DFT results

crystal, space group, case, method, remark, result, experiment
ordered K0.5Na0.5MgF3, #225, -, hybrid DFT (HSE06), -, calculated band gap 8.86 eV, -
Ca6Ta7N14, R-3, (0001) surface, DFT (r2SCAN), -, surface energy 1.35 J/m2, -
lanthanum hafnate pyrochlore, -, -, DFT (r2SCAN), -, volume 14.2 Å³/atom, -
Nd2LuGa5O12, #122, -, DFT (r2SCAN), -, energy of formation -2.75 eV/atom, -
SnTe, P63mc, (20-23) surface, r2SCAN+rVV10, perhaps lowered by a distortion, surface energy 0.40 J/m2, -
MoAlB MAB phase, -, spin-orbit: if heavy, DFT (r2SCAN), -, "resistivity at 300 K of a square wire 8 nm wide in r2SCAN, with any correction for spin-orbit coupling 23.6 μΩ cm", -
Gd2CuMnO6, #11, -, derived from displacements and Berry phases for the dielectric response (r2SCAN+U), -, mean frequency of the polar vibrations 238 cm⁻¹, -
Pr2Fe2O3Te2, I4/mmm, (105) surface, DFT (r2SCAN), -, surface energy 0.60 J/m2, -
Li2Sc2HfC2O2, #166, -, HISS, -, calculated band gap by HISS 0.17 eV; calculated excess of the least direct gap over the band gap by HISS 0.69 eV, -
Sc6O5N, C2/m, -, r2SCAN with the coupling to phonons, -, Sommerfeld coefficient γ in r2SCAN 14.05 mJ/(mol K²), -
CoN, F-43m, -, DFT (r2SCAN), -, energy of formation 0.11 eV/atom, -
NaCaB4C4, #97, -, DFT (r2SCAN), -, density 2.43 g/cm³; energy above competing phases 161 meV/atom; cohesive energy 5.99 eV/atom; states at Fermi level 0.28 per eV per atom, -
V3Fe2SiN, #227, -, "r2SCAN, harmonic", -, "lowest optical phonon at Γ (negative if imaginary) by r2SCAN 136 cm⁻¹; highest phonon at Γ without the LO shift by r2SCAN 584 cm⁻¹; lowest phonon among the waves that double the cell (negative if imaginary) by r2SCAN 112 cm⁻¹; most imaginary phonon (negative, or 0 if there is none) by r2SCAN 0 cm⁻¹; top of the phonon spectrum by r2SCAN 584 cm⁻¹; mean phonon frequency by r2SCAN 301 cm⁻¹", -
Mn3N, #182, -, DFT (r2SCAN), -, density 6.29 g/cm³; energy above competing phases 45 meV/atom; cohesive energy 3.95 eV/atom; states at Fermi level 0.46 per eV per atom, -
Co3SnGe2, P6/mmm, -, DFT (r2SCAN), -, volume 14.3 Å³/atom, -
NaAcO2, #14, temperature: 300, Boltzmann equation in r2SCAN+rVV10, -, "mean lattice thermal conductivity in r2SCAN with dispersion forces at 300 K 1.97 W/(m K); lattice thermal conductivity in its worst direction at 300 K by the Boltzmann equation in r2SCAN 1.61 W/(m K); ratio of the best direction's lattice thermal conductivity to the worst's at 300 K by the Boltzmann equation in r2SCAN 1.46; mean width of the phonons, as a share of their frequency, at 300 K by the Boltzmann equation in r2SCAN 3.90 %; share of the lattice thermal conductivity that is tunnelling between modes at 300 K by the Boltzmann equation in r2SCAN 19.00 %", -
LaRh3Te6, Cmc21, no spin, hybrid DFT (HSE06), -, energy of formation -0.88 eV/atom, -
Lu2Ir5InB2, #127, -, DFT (r2SCAN), -, net moment 0.00 μB/atom, -
Hf3TiPt4, Im-3m, (310) surface, DFT (r2SCAN), perhaps lowered by a distortion, surface energy 1.70 J/m2, -
InSbSe3, #62, -, hybrid DFT (HSE06), -, calculated band gap 1.63 eV, band gap = 0.92 eV (optical measurement)
CuSi2BAs4, I-42m, -, DFT (r2SCAN), -, net moment 0.00 μB/atom, -
CaGeSe2, #6, -, r2SCAN+rVV10, -, lattice thermal conductivity along a at 300 K by the Boltzmann equation in r2SCAN 3.85 W/(m K); lattice thermal conductivity along b at 300 K by the Boltzmann equation in r2SCAN 5.63 W/(m K); lattice thermal conductivity along c at 300 K by the Boltzmann equation in r2SCAN 3.85 W/(m K); free path beyond which half of the heat is carried at 300 K by the Boltzmann equation in r2SCAN 13.9 nm; mean lattice thermal conductivity with one isotope of each element at 300 K by the Boltzmann equation in r2SCAN 4.56 W/(m K); share of the heat-carrying phonons' scattering that is by four-phonon collisions at 300 K by the Boltzmann equation in r2SCAN 9.1 %, -
Zn2AuAlTe4, #121, "temperature: 600, bands: hse06, carriers: holes, doping: 19", "derived from AMSET without the carriers' screening of phonons (r2SCAN's bands fitted to HSE06's, with spin-orbit coupling), and from the phonons' Boltzmann equation (r2SCAN)", -, peak figure of merit with holes at 600 K for the lattice scaled from 300 K 0.87, -
ordered BeSnAs0.5P1.5, #5, -, hybrid DFT (HSE06), -, calculated least direct gap 1.62 eV, -